In the lab, unstrained CuCNS (β, 3R, R3m) shows a = 3.856, c = 16.453 Å (single crystal, X-ray diffraction). In the lab, unstrained CuCNS (phase not stated) shows a density of 2843 kg/m³ (298 K). When 3R β-CuCNS [R3m] (-1% [11-20] uniaxial strain) is calculated with r²SCAN, the lattice constant a is 3.794 Å, the lattice constant c is 16.39 Å, the density is 2.989 g/cm³, the mean distance to the nearest neighbour is 1.468 Å, the shortest distance from S to its first shell of neighbours is 1.661 Å and the longest distance from S to its first shell of neighbours is 1.661 Å. We ran LAK on AuNi2Zn [I-4m2] and found that its volume is 13.5 Å³/atom. When CdHgZn4Se2Te4 [C2] is calculated with r²SCAN, the hole mass (harmonic mean over directions) is 0.196 m_e, the highest zone-centre vibration of the computed cell is 195.6 cm⁻¹ and the energy of mixing from HgZn2SeTe2 and CdZn2SeTe2 in the Imm2 structure is 0.044 meV/atom. When SrZrSi2O7 [C2] is calculated with GGA-PBEsol, the transverse speed of sound in a polycrystal is 3.833 km/s and the elastic Debye temperature is 544.5 K. We ran rVV10 on TaV2S6 [R-3] and found that its density is 4.664 g/cm³, its mean distance to the nearest neighbour is 2.414 Å, its lattice constant a is 5.801 Å, its lattice constant c is 17.41 Å and its mean distance from the Ta site to its 6 nearest neighbours is 2.460 Å. We ran r²SCAN on Y4PbGe7 [Cm] and found that its density is 6.580 g/cm³, its mean distance to the nearest neighbour is 2.785 Å, its lattice constant a is 8.073 Å, its lattice constant b is 7.968 Å, its lattice constant c is 8.644 Å and its β of the conventional cell is 103.5 °. We ran r²SCAN on BaNi2Ti2O7 [I4/mmm] (remark: not the ground state) and found that its density is 5.744 g/cm³, its mean distance to the nearest neighbour is 2.056 Å, its lattice constant a is 4.025 Å, its lattice constant c is 16.50 Å and its mean distance from the Ti site to its 6 nearest neighbours is 1.992 Å. When MgZnTiSnO6 [R3] is calculated with rigid-ion Morse (force field), the elastic constant C44 is 46.86 GPa, the highest zone-centre vibration of the computed cell is 774.4 cm⁻¹, the energy of mixing from Zn2TiSnO6 and Mg2TiSnO6 in the R3 structure is -1.279 meV/atom, the Poisson's ratio (Hill average) is 0.306, the longitudinal speed of sound in a polycrystal is 6.747 km/s and the transverse speed of sound in a polycrystal is 3.570 km/s. When half-Heusler ZrRhBi is calculated with r²SCAN, the volume is 21.9 Å³/atom. We ran r²SCAN on LiSnAs [P63mc] and found that its density of states within about 0.2 eV of the Fermi level is 0.234 states/eV per atom. When ordered Cd0.25Zn0.75S0.5Te0.5 [Pm] is calculated with HSE, the computed band gap is 1.32 eV. When unstrained Al4C3 (R-3m) is measured, the volume is 11.42 Å³/atom (diffraction). We ran GGA-PBEsol on rhombohedral Al4C3 [R-3m] (-3% uniaxial strain along [1-100]) and found that its volume is 11.3 Å³/atom. When Ba2LaNbO6 [C2/m] is calculated with r²SCAN, the lattice constant a is 10.53 Å, the lattice constant b is 6.092 Å, the lattice constant c is 6.171 Å, the density is 6.180 g/cm³, the mean distance to the nearest neighbour is 2.181 Å and the β of the conventional cell is 125.1 °. We ran PET-OMat-S (machine-learned potential) on Sc3Co6In2Ga [C2/m] (remark: without LO-TO splitting) and found that its top optical phonon is 269 cm-1. When Ba3SrNb2O9 [P-3m1] is calculated with HSE (remark: without LO-TO splitting), the top optical phonon is 846 cm-1. We ran r²SCAN on Y2Co3Ge [R-3m] (remark: doubtful) and found that its lattice constant c is 11.69 Å. We ran r²SCAN on Na7TaO6 [R3] (remark: without LO-TO splitting) and found that its top optical phonon is 680 cm-1. When RuCu8 [I4/mmm] (at 3 gigapascals) is calculated with N12, the volume is 11.7 Å³/atom. Experiment gives AgGaSe2 (I-42d) a formation enthalpy of -239.4 kJ/mol (298 K, EMF). When AgGaSe2 (silver gallium selenide) [P-4m2] is calculated with r²SCAN, the energy of formation is -0.51 eV/atom. We ran HSEsol on Sr2RuGa [R3m] (at 1.5 gigapascals) and found that its computed band gap is 0.00 eV. When V3Ag2 [Fmmm] is calculated with PBEsol+DMFT, the largest lasting moment of a d shell in the paramagnet is 0.316 μB, the largest instantaneous moment of a d shell is 1.988 μB and the mass enhancement of the quasiparticles is 1.290. As measured, NaTaN2 (R-3m) at ambient pressure has a = 3.13, c = 17.013 Å (293 K, powder X-ray diffraction). When NaTaN2 [R-3m] (at 7.5 gigapascals) is calculated with r²SCAN, the lattice constant a is 3.092 Å, the lattice constant c is 16.42 Å, the density is 8.501 g/cm³, the mean distance to the nearest neighbour is 2.176 Å, the shortest distance from Ta to its first shell of neighbours is 2.093 Å and the longest distance from Ta to its first shell of neighbours is 2.093 Å. When ordered In0.5Al0.5P0.5As0.5 [P3m1] (ε = -4.5% along [1-100], all other strain components zero) is calculated with r²SCAN, the mean distance to the nearest neighbour is 2.402 Å, the shortest distance from Al to its first shell of neighbours is 2.345 Å and the longest distance from Al to its first shell of neighbours is 2.450 Å. We ran r²SCAN on HfZr2Cu [P4/mmm] (keeping the HfZr2Ag lattice) and found that its resistivity from phonons at 300 K (in the basal plane) is 40.52 μΩ cm, its resistivity from phonons at 300 K (along c) is 53.38 μΩ cm, its electron-phonon coupling constant λ is 0.287 and its electrons' mean free path at 300 K is 6.405 nm.